Simulation summary

| compound | symmetry | system | method | remark | result | measured |
|---|---|---|---|---|---|---|
| CaHBr | P4/nmm, #129 | +1% biaxial strain in the (001) plane | revPBE+D3(BJ) | doubtful: it relaxed to a cell whose proportions differ from the given one's by over 8% | volume 18.3 Å³ per atom | unstrained CaHBr (P4/nmm): volume = 19.62 Å³/atom (diffraction) |
| Pd2Au2In3Sn | Amm2 | +1.2% uniaxial strain along [001] | MACE-MPA-0 (machine-learned potential) | - | energy relative to the unstrained cell 0.523 meV/atom; uniaxial stress, positive in tension 0.680 GPa | - |
| PdNiSi | F$\bar{4}$3m, #216 | - | PET-OMat-S (machine-learned potential) | - | bulk modulus 158 GPa | - |
| BiSbTe$_3$ | - | isolated sheet, -0.75% uniaxial strain in its plane, at right angles to a shortest lattice vector | PBEsol | - | ionization potential 5.14 eV | - |
| Mn3ZnTe4 | P-43m | on the lattice of ZnCd3Te4 | r²SCAN | - | mean distance to the nearest neighbour 2.763 Å; mean distance from the Mn site to its 4 nearest neighbours 2.813 Å | - |
| ordered Si$_{0.5}$Ge$_{0.5}$ | P6$_3$/mmc, #194 | - | PBEsol | - | bulk modulus 82 GPa | - |
| La2TiInO6 | P4/mmm | - | MACE-MPA-0 (machine-learned potential) | - | volume 13.4 Å³ per atom | - |
| AlIn$_5$Sb$_4$As$_2$ | Cm, #8 | - | PET-OMAD-S (machine-learned potential) | without LO-TO splitting | highest zone-center phonon frequency 298 cm⁻¹ | - |
| ordered In$_{0.5}$Al$_{0.5}$Sb | R3m, #160 | +0.75% biaxial strain in the (0001) plane | SCAN | - | hole mass (harmonic mean over directions) 0.083 m_e; energy relative to the unstrained cell 1.019 meV/atom; mean in-plane stress, positive in tension 0.790 GPa | - |
| Mo$_5$TaN$_6$ | C2/m, #12 | at 6 GPa | PBE | - | volume 10.1 Å³ per atom | - |
| NiPtCoAl | Pmm2, #25 | - | PBEsol | - | volume 12.3 Å³ per atom | - |
| cubic perovskite NiKF$_3$ | Pm$\bar{3}$m, #221 | -0.75% biaxial strain in the (001) plane | PBE | not the ground state | largest spin moment on one atom 1.679 μB; energy relative to the unstrained cell 0.780 meV/atom; mean in-plane stress, positive in tension -1.197 GPa | unstrained NiKF3 (cubic, Pm-3m): ordered moment = 2.2 μB (for Ni, 4.2 K) |
| Ti$_2$PbSiO$_8$ | P3m1, #156 | at 4 GPa | PBEsol0 | - | theoretical smallest direct gap 4.424 eV | - |
| CrP | P6$_3$/mmc, #194 | - | PBEsol | doubtful | mean Fermi velocity 3.528 10⁵ m/s | - |
| Cl6PRbSn2 | P4/mmm, tetragonal | biaxial ε∥ = +1.2%, (100) plane | PBEsol | - | density of states within about 0.2 eV of the Fermi level 1.413 states/eV per atom; energy relative to the unstrained cell 1.879 meV/atom; mean in-plane stress, positive in tension 0.800 GPa | - |
| Co3AuP6 | R-3m | - | PBE | - | formation energy -0.19 eV per atom | - |
| PtGeAs | F-43m | - | LDA | - | density 10.54 g/cm³; mean distance to the nearest neighbour 2.598 Å; lattice constant a 5.999 Å; mean distance from the Pt site to its 8 nearest neighbours 2.598 Å | - |
| SnPbSTe | R3m, #160 | - | mBJ | - | theoretical band gap 0.48 eV | - |
| NaLaSn2O6 | P4/mmm | - | PBE | - | formation energy -2.04 eV per atom | - |
| In$_2$CdO$_4$ | Imma, #74 | +1.5% biaxial strain in the (001) plane, other dimensions held | PBEsol | - | mean distance to the nearest neighbour 2.142 Å; shortest distance from Cd to its first shell of neighbours 2.299 Å; longest distance from Cd to its first shell of neighbours 2.343 Å | - |
| Fe$_3$Mn$_2$ | C2/m, #12 | - | PBE | - | lattice constant a 11.63 Å; lattice constant b 4.015 Å; lattice constant c 2.419 Å; density 8.239 g/cm³; mean distance to the nearest neighbour 2.409 Å; β of the conventional cell 98.11 ° | - |
| fcc Ni | - | - | r²SCAN | - | density of states within about 0.2 eV of the Fermi level 1.248 states/eV per atom; mean Fermi velocity 3.519 10⁵ m/s; spin polarisation near the Fermi level -77.07 %; shear modulus (Hill average) 109.2 GPa; Young's modulus (Hill average) 280.8 GPa; elastic constant C11 311.7 GPa | shear modulus = 77 GPa (approximate), Young's modulus = 214 GPa (293 K), C11 = 247 GPa (fcc, 300 K) |
| Sc$_3$GaCdZnO$_8$ | R3m, #160 | - | PBEsol | - | volume 12.0 Å³ per atom | - |
| B2 RuSi | - | +2% biaxial strain in the (001) plane, other dimensions held | r²SCAN | doubtful | density of states within about 0.2 eV of the Fermi level 0.137 states/eV per atom | - |
| ordered In$_{0.75}$Ga$_{0.25}$P$_{0.5}$As$_{0.5}$ | Cm, #8 | -0.8% biaxial strain in the (010) plane | PBE | - | longest distance from As to its first shell of neighbours 2.659 Å; strain normal to the (010) plane 0.535 % | - |
| TiSn3O8 | P2 | - | PBEsol | - | mean distance from the Ti site to its 6 nearest neighbours 1.981 Å | - |
| β-Si$_3$N$_4$ | P6$_3$/m, #176 | - | PBEsol | - | volume 10.5 Å³ per atom | volume = 10.39 Å³/atom (200 K, diffraction) |
| TlO$_4$Cl | F$\bar{4}$3m, #216 | - | GW (G₀W₀@PBE) | - | theoretical smallest direct gap 7.050 eV | - |
| ordered GaTe$_{0.5}$Se$_{0.5}$ | P6$_3$mc, #186 | -1.5% biaxial strain in the (0001) plane | r2SCAN+rVV10 | - | lowest optical phonon at the zone centre (negative if imaginary) 17.17 cm⁻¹ | - |
| cubic ZrN | - | - | PBE | - | bulk modulus 250 GPa | bulk modulus = 216 GPa (single crystal, from measured single-crystal elastic constants) |
| NiCoFeMn | Pmmm, #47 | on the lattice of MnFePtNi | PBEsol | - | net magnetic moment 2.16 μB per atom | unstrained NiCoFeMn (fcc, Fm-3m): saturation moment per atom = 0.19 μB (as-cast, not at 0 K) |
| Mn$_3$BN$_3$ | P4/mmm, #123 | - | rVV10 | - | formation energy -0.10 eV per atom | - |